Simulation summary

Q: What does SevenNet-l3i5+D3(BJ) (machine-learned potential) give for ordered InTe0.25Se0.5S0.25 (space group P3m1, no. 156) (remark: without LO-TO splitting)?
A: The highest Γ-point phonon frequency is 251 cm-1.

Measurements on unstrained PbSe (Fm-3m) find a zone-centre TO phonon of 5.4 meV (far-infrared reflection).
Q: What does r2SCAN give for rock-salt PbSe (space group Fm-3m) (+1.6% biaxial strain in the (001) plane, other dimensions held) (remark: without LO-TO splitting)?
A: The highest Γ-point phonon frequency is 26 cm-1.

Q: What does r2SCAN give for ordered In0.25Ga0.5Al0.25Sb (space group Pmm2, no. 25) (at 6 GPa) (remark: without LO-TO splitting)?
A: The highest Γ-point phonon frequency is 357 cm-1.

Q: What does PET-MAD-S 1.6 (machine-learned potential) give for lutetium monotelluride (LuTe) (space group Fm-3m, no. 225) (at the lattice parameters of LaTe) (remark: without LO-TO splitting)?
A: The highest Γ-point phonon frequency is 77 cm-1.

Q: What does PBE give for alpha-calcium dihydride ((010) plane strained biaxially by -1.6%) (remark: without LO-TO splitting)?
A: The highest Γ-point phonon frequency is 1142 cm-1.

Q: What does PET-OMat-S+D3(BJ) (machine-learned potential) give for AlB5P6 (space group Amm2) (remark: without LO-TO splitting)?
A: The highest Γ-point phonon frequency is 1027 cm-1.

Task: estimate the PET-OMat-S (machine-learned potential) result for HgZnSTe (space group P3m1) (remark: without LO-TO splitting).
Answer: highest Γ-point phonon frequency 287 cm-1

In the lab, PbS (Fm-3m) shows a highest zone-centre phonon of 65.04 cm⁻¹ (300 K, zone-centre TO phonon).
Task: estimate the LDA result for galena (lead monosulfide) (remark: without LO-TO splitting).
Answer: highest Γ-point phonon frequency 97 cm-1

Q: What does PBE+D3(BJ) give for zirconium(IV) telluride (ZrTe2) (space group P-3m1, no. 164) (at the lattice parameters of RhTe2) (remark: without LO-TO splitting)?
A: The highest Γ-point phonon frequency is 256 cm-1.

Q: What does PET-OMAD-S (machine-learned potential) give for rock-salt TaC (space group Fm-3m) (at 10 GPa) (remark: without LO-TO splitting)?
A: The highest Γ-point phonon frequency is 596 cm-1.

Q: What does PET-OMat-S (machine-learned potential) give for AgNiAl2 (space group P-6m2, no. 187) (remark: without LO-TO splitting)?
A: The highest Γ-point phonon frequency is 305 cm-1.

Task: estimate the PET-MAD-S 1.6+D3(BJ) (machine-learned potential) result for ordered Hf0.5Zr0.25Ti0.25O2 (space group C222, no. 21) (remark: without LO-TO splitting).
Answer: highest Γ-point phonon frequency 823 cm-1

Task: estimate the PET-OMAD-S (machine-learned potential) result for ordered Ga0.5Al0.5N (space group P3m1, no. 156) (-2.4% biaxial strain in (0001), no Poisson relaxation) (remark: without LO-TO splitting).
Answer: highest Γ-point phonon frequency 728 cm-1

When SnO2 (P42/mnm) is measured, the highest zone-centre phonon is 781 cm⁻¹ (Raman).
Q: What does LDA give for SnO2 (space group P3121) (remark: without LO-TO splitting)?
A: The highest Γ-point phonon frequency is 740 cm-1.

Q: What does LDA give for LaPdSn (space group F-43m, no. 216) (remark: without LO-TO splitting)?
A: The highest Γ-point phonon frequency is 140 cm-1.

As measured, CuLaO2 (3-layer polytype, R-3m) has a highest zone-centre phonon of 652 cm⁻¹ (powder, Raman).
Task: estimate the PBEsol result for CuLaO2 (space group R-3m, no. 166) (remark: without LO-TO splitting).
Answer: highest Γ-point phonon frequency 397 cm-1